r2SCAN run on WS2 in P63/mmc, sheet, 1 layer finished: CBM depth below vacuum = 3.85 eV; vs experiment: WS2 (R3m): electron affinity = 3.62 eV (film, 1 layer, inverse photoemission with UPS)
LDA run on La₂AlGaO₆ in C2/m finished: calculated VBM–CBM gap = 3.87 eV
LDA run on ordered Al₀.₅Ga₀.₅N in P4/mmm finished: cell volume per atom = 8.7 A^3/atom
PBEsol run on (11-20) SrLa surface in P-6m2, thickness t = 11.6 Å finished: specific surface energy = 0.60 J m-2